Simulation summary

ordered Ga₀.₂₅Al₀.₇₅P₀.₂₅As₀.₇₅ (Cm, monoclinic) / PBE0@PBE / calculated band gap E_g 2.75 eV
anatase TiO₂ (I4₁/amd, tetragonal) / LDA (VWN) / calculated band gap E_g 2.01 eV [experiment: band gap = 3.2 eV (anatase)]
BaFCl (F4̄3m, cubic) / DFT (LDA) / calculated band gap E_g 5.77 eV
h-BN (P6₃/mmc, hexagonal), -2.4% uniaxial strain along [11-20] / GW (G0W0 from PBE) / calculated band gap E_g 4.94 eV [experiment: unstrained BN (hexagonal, P63/mmc): band gap = 6.4 eV (approximate)]